* alpha-Si3N4, biaxially strained by -3% in the (0001) plane, cell otherwise fixed: HSE06@PBE computed min. direct gap 6.568 eV [experiment: unstrained Si3N4 (P31c): optical gap = 5.6 eV (powder, diffuse reflectance edge)]
* monoclinic In3Al3Sb3PAs2 (Cm), 0.5 GPa: DFT (PBE) (remark: doubtful: the gap is so narrow that the bands may be crossed or inverted) computed min. direct gap 0.065 eV
* hexagonal Ga2SeS (P-6m2), [1-100] axis strained uniaxially by -1.6%: vdW-DF2 computed min. direct gap 1.076 eV
* trigonal Hf2SSe3 (P3m1), under biaxial strain of -1.5% in the (0001) plane: B3LYP computed min. direct gap 2.296 eV [experiment: unstrained Hf2SSe3 (alloy, P-3m1): band gap = 1.35 eV (300 K, optical absorption edge)]
* rhombohedral KCd4P3 (R-3m), biaxially strained by +3% in the (0001) plane, cell otherwise fixed: HSEsol computed min. direct gap 0.252 eV
* cubic perovskite BaZrO3, [111] axis strained uniaxially by -1%: HSE06@PBE computed min. direct gap 5.199 eV [experiment: unstrained BaZrO3 (cubic perovskite, Pm-3m): smallest direct gap = 4.86 eV (UV-visible transmittance)]
* orthorhombic AlGaN2 (Pmma), in the AlInN2 lattice: DFT (LDA) computed min. direct gap 1.019 eV
* AlIn3As4 (P-43m): DFT (PBE) (remark: doubtful: the gap is so narrow that the bands may be crossed or inverted) computed min. direct gap 0.021 eV